Compound & Symmetry & Case & Theory & Remark & Result & measured \\
\hline
LiScTe2 & P3m1 & - & DD-r2SCANH & - & calculated minimum vertical band gap 2.158 eV & - \\
BaSr$_3$Mg$_2$As$_4$ & Cm & - & DFT (PBEsol) & - & calculated minimum vertical band gap 1.038 eV & - \\
3R-WS2 & R3m & at 1 GPa & HSE06+D3(BJ) & - & calculated minimum vertical band gap 2.554 eV & WS2 (3R, R3m) at ambient pressure: smallest direct gap = 2.06 eV (77 K, A exciton transition energy, exciton binding not added) \\
KBeP & P-6m2 & - & hybrid DFT (HSE06) & - & calculated minimum vertical band gap 2.015 eV; Voigt–Reuss–Hill shear modulus 36.65 GPa; E$_{Hill}$ 87.83 GPa; C$_{11}$ 142.4 GPa; C$_{12}$ 31.38 GPa; C$_{13}$ 7.41 GPa & - \\
MgAl2Se4 & I-42m & - & r2SCAN+D3(BJ)-ATM & - & calculated minimum vertical band gap 2.834 eV & - \\
RbAlSbH & P3m1 & - & DFT-LDA & - & calculated minimum vertical band gap 1.864 eV & - \\
In2Ga2AsP2Sb & P2 & +2% biaxial strain in the (100) plane, other dimensions held & DFT (r2SCAN) & doubtful: the gap is so narrow that the bands may be crossed or inverted & calculated minimum vertical band gap 0.079 eV & - \\
Al$_4$P$_2$AsSb & I-42m & - & revM11 & - & calculated minimum vertical band gap 5.830 eV & - \\
MgHgSn$_2$As$_3$P & P1 & (001) in-plane biaxial strain of +2.25%, no out-of-plane cell relaxation & hybrid DFT (HSE06) & - & calculated minimum vertical band gap 0.406 eV; strain energy 10.32 meV per atom; ⟨σ$_∥$⟩ (tension positive) 2.600 GPa & - \\
Sr$_2$LaSbO$_6$ & C2/m & - & DD-RSH-CAM+SOC & - & calculated minimum vertical band gap 7.388 eV & - \\
Li$_3$NbS$_3$Te & R3m & +1% equibiaxial strain in (0001) & hybrid DFT (HSE06) & - & calculated minimum vertical band gap 3.371 eV & - \\
hexagonal La$_2$O$_3$ & - & - & hybrid DFT (HSE06) & - & calculated minimum vertical band gap 5.405 eV & La2O3 (C-form, Ia-3): optical gap = 5.6 eV (film, onset of strong absorption, UV absorption edge) \\
kesterite Cu$_2$ZnSnSe$_4$ & - & -0.5% equibiaxial strain in (100) & r2SCAN+rVV10 & doubtful: the gap is so narrow that the bands may be crossed or inverted & calculated minimum vertical band gap 0.087 eV & unstrained Cu2ZnSnSe4 (I-4): band gap = 1.05 eV (single crystal, electrolyte electroreflectance) \\
SrCuSeF & P4/nmm & -2% [110] uniaxial strain & hybrid DFT (HSE06) & - & calculated minimum vertical band gap 2.435 eV; strain energy 1.546 meV per atom; stress along the uniaxial loading direction (positive for tension) -1.359 GPa & SrCuSeF (P4/nmm): optical gap = 2.8 eV (at an unstated temperature, by optical transmission, on a film) \\
BaBeGeO$_4$ & Cm & using the BaBeSiO$_4$ cell parameters & CAM-B3LYP & - & calculated minimum vertical band gap 9.073 eV & - \\
K$_3$Cu$_3$Sb$_2$ & R-3m & - & B3LYP & - & calculated minimum vertical band gap 2.397 eV & - \\